DFT results

WSSe (P-6m2) was studied in GW (G0W0 from PBE) (remark: doubtful), where its calculated energy gap equals 1.38 eV. In the lab, WSSe (P3m1) shows an optical gap of 1.84 eV (film, 1 layer, photoluminescence band centre). Within GFN1-xTB (tight binding), ordered Al0.5Ga0.5As (P3m1) (4 + 4 superlattice) is found to have a mean atomic volume of 22.8 Å³/atom. HfSeTe (C2/m) was studied in PBE+D3(BJ), where its lattice parameter along the a axis equals 14.24 angstrom, its b equals 3.805 angstrom, its length of lattice vector c equals 6.589 angstrom, its calculated density equals 7.958 g/cc, its average nearest-neighbor distance equals 2.733 angstrom and its β angle of the conventional unit cell equals 115.8 degrees. An isolated sheet of HfSTe (two layers, turned 180°, Te over Te) was studied in PBE, where its near-Fermi-level density of states (DOS, window half-width ≈ 0.2 eV) equals 0.227 states/eV per atom.